First-principles data

wurtzite GeC was studied in DFT (PBE), where its energy relative to the Cm structure equals -341.4 meV/atom.
ZnNi2TiSr (#38) ((001) plane strained biaxially by -2%) was studied in DFT (PBEsol), where its volume equals 17.4 Å³/atom.
Na6Cl5I (Cmmm) (+1.5% biaxial strain in the (001) plane) was studied in DFT (LDA) (remark: doubtful), where its hole mass (harmonic mean over directions) equals 1.246 m_e.
Within DFT (PBEsol), SrMnOS (R3m) (at 4 GPa) is found to have a magnetic moment of 1.25 μB/atom.
Ga2TeS (#123) (P = 1 GPa) was studied in DFT (PBEsol), where its density of states within about 0.2 eV of the Fermi level equals 0.311 states/eV per atom and its mean Fermi velocity equals 9.569 10⁵ m/s.
Within DFT (r2SCAN), a sheet of WMoS2Se2 (+0.8% uniaxial strain along a shortest lattice vector) is found to have an energy relative to the unstrained cell of 0.657 meV/atom and a uniaxial stress, positive in tension of 0.986 N/m.
Within MACE-MPA-0 (machine-learned potential), Fe3Co2Ni (Cmmm) (-1.5% uniaxial strain along [010]) (remark: doubtful: it relaxed to a cell whose proportions differ from the given one's by over 8%) is found to have a volume of 11.6 Å³/atom.
GaBAsSb (R3m) (at 2.5 GPa) was studied in DFT (LDA), where its density of states within about 0.2 eV of the Fermi level equals 0.355 states/eV per atom and its mean Fermi velocity equals 9.088 10⁵ m/s.
rock-salt TiN (#225) (-3% uniaxial strain parallel to [001]) was studied in PET-OMat-S (machine-learned potential), where its energy relative to the unstrained cell equals 14.36 meV/atom and its uniaxial stress, positive in tension equals -16.87 GPa.
Within GLLB-SC, MoTiN2O2 (#12) ((010) plane strained biaxially by +0.5%) is found to have an electron effective mass of 1.19 m_e.
Experimentally, Al2Se3 (Cc) has a volume of 24.63 Å³/atom (diffraction). Within CHGNet 0.3.0 (machine-learned potential), Al2Se3 (#167) is found to have a volume of 21.3 Å³/atom.
Ga5In2As7 (#8) (Cm ordered phase, 48% dissimilar pairs) was studied in PET-MAD-S 1.6 (machine-learned potential), where its volume equals 24.3 Å³/atom.
Within DFT (PBEsol), CuCdAuLa (#216) (P = 4 GPa) is found to have a lattice constant a of 6.859 Å, a density of 10.53 g/cm³, a mean distance to the nearest neighbour of 2.970 Å, a shortest distance from Cd to its first shell of neighbours of 2.970 Å, a longest distance from Cd to its first shell of neighbours of 2.970 Å and a change in volume of -4.196 %.
Within DFT (r2SCAN), a nanosheet of GeSb2Se4 (remark: doubtful) is found to have an ionization potential of 4.94 eV.
Within r2SCAN+rVV10, SbNiS3 (C2/m) (at 1.5 GPa) is found to have a density of states within about 0.2 eV of the Fermi level of 0.411 states/eV per atom.
Pt7Ge2Si2 (P3m1) was studied in SevenNet-l3i5 (machine-learned potential) (remark: without LO-TO splitting), where its highest zone-center phonon equals 347 cm-1.